Computed values

DFT (LDA) gives the (11-20) surface of Sc4InBiN2 (P-6m2) (6.6 Å film) a work function Φ of 3.58 eV. hybrid DFT (HSE06) predicts that a rhombohedral iridium trifluoride(101̄0) slab (R3̄c, #167) (4.3 Å film) (remark: doubtful) has a work function Φ of 7.97 eV. DFT-PBEsol predicts that a hexagonal ScMnGe(101̄0) slab (P6̄2m, #189) (16.9 Å film) has a work function Φ of 3.50 eV. r2SCAN+D3(BJ) gives a neutral sulfur vacancy (VS) in a sheet of Hf₃S₂SeTe₃ (36-atom cell) (remark: doubtful) a work function Φ of 4.41 eV. r2SCAN+rVV10 gives a hexagonal MoNi₂(101̄1) slab (P6/mmm, #191) (10.2 Å film) a work function Φ of 4.90 eV. MS-B86bl predicts that a tetragonal Au₄InSnSb₂(100) slab (I4/mmm, #139) (8.5 Å film) has a work function Φ of 4.28 eV. hybrid DFT (HSE06) predicts that a rhombohedral CoPt₂Al₄(0001) slab (R3̄m, #166) (20.3 Å film) has a work function Φ of 4.33 eV. DFT (r2SCAN) gives a hexagonal LaHfGe₃(112̄0) slab (P6₃/mmc, #194) (6.4 Å film) a work function Φ of 4.28 eV. hybrid DFT (HSE06) predicts that a trigonal WCr₃Al₂C₂(112̄0) slab (P3m1, #156) (7.2 Å film) (remark: doubtful) has a work function Φ of 4.23 eV. hybrid DFT (HSE06) predicts that a trigonal Cu₂SnP₂(112̄0) slab (P3̄m1, #164) (5.7 Å film) has a work function Φ of 4.62 eV. DFT-PBEsol predicts that a (100) surface slab of Au₅Cu (about 10 Å thick) has a work function Φ of 5.04 eV. vdW-DF-C09 gives a trigonal NiPtBi₂(101̄0) slab (P3̄m1, #164) (11.1 Å film) a work function Φ of 4.15 eV. DFT-PBEsol gives a monoclinic Sc₄FeTe(010) slab (C2/c, #15) (12.1 Å film) a work function Φ of 3.29 eV. Experimentally, Y2C (R-3m) has a work function of 2.9 eV (polycrystal, photoelectron spectroscopy). DFT-PBEsol gives a trigonal diyttrium carbide(112̄0) slab (P3̄m1, #164) (8.9 Å film) a work function Φ of 2.90 eV. DFT (LDA) predicts that a neutral carbon vacancy (VC) in a sheet of CoC₄N₂H₄Cl₂ (26-atom cell) (remark: doubtful) has a work function Φ of 4.97 eV. DFT-PBEsol predicts that an orthorhombic FeCo₅Ni₁₂(100) slab (Cmmm, #65) (10.4 Å film) has a work function Φ of 4.96 eV.